DFT results

With TASK, we obtain for Hg3GeO4 (space group P1, #1) (biaxial ε∥ = -0.75%, (100) plane) a calculated minimum direct band gap of 3.075 eV. With HSE06+D3, we obtain for C11H7N (space group P2_1, #4) (P = 6 GPa) a calculated minimum direct band gap of 3.158 eV. Calculations on AlGaBAs3 (space group Cm, #8) with evGW@r²SCAN yield a calculated minimum direct band gap of 1.893 eV. With SCAN0, we obtain for BeZn2Se2Te (space group P3m1) a calculated minimum direct band gap of 3.335 eV. Calculations on InGaS3 (space group Cmc21) (+1.2% biaxial strain in the (010) plane) with HSE06+D3(BJ) yield a calculated minimum direct band gap of 2.736 eV. When unstrained InGaS3 (P61) is measured, the band gap is 2.73 eV (imaging spectroscopic ellipsometry). With DFT (PBEsol), we obtain for AlGa6PSb6 (space group Imm2, #44) a calculated minimum direct band gap of 0.221 eV. Calculations on 4H-zinc(II) sulfide (space group P6_3mc, #186) (biaxial ε∥ = +1%, (11-20) plane) with hybrid DFT (HSE06) yield a calculated minimum direct band gap of 3.246 eV, a median energy of optical transitions of 7.638 eV and an average in-plane normal stress (+ tensile, − compressive) of 1.337 GPa. Experiment gives unstrained ZnS (4H, P63mc) a band gap of 3.85 eV. Calculations on ordered Ge0.9Sn0.1 (space group I-4, #82) with hybrid DFT (HSE06) yield a calculated minimum direct band gap of 0.533 eV. Experimentally, Ge0.9Sn0.1 (alloy, Fd-3m) has a smallest direct gap of 0.53 eV (film, 59 nm, 82 K, photovoltage spectroscopy). With hybrid DFT (HSE06), we obtain for Ta2GaAlO8 (space group Cm, #8) a calculated minimum direct band gap of 6.032 eV. Calculations on Pb2SrTe3 (space group Immm, #71) with QSGW yield a calculated minimum direct band gap of 2.112 eV. With r²SCAN+D3(BJ), we obtain for CO2 (space group Pnma) (at 1 GPa) a calculated minimum direct band gap of 7.482 eV. With hybrid DFT (HSE06), we obtain for Ga2SrBaH10 (space group Imm2, #44) a calculated minimum direct band gap of 4.507 eV.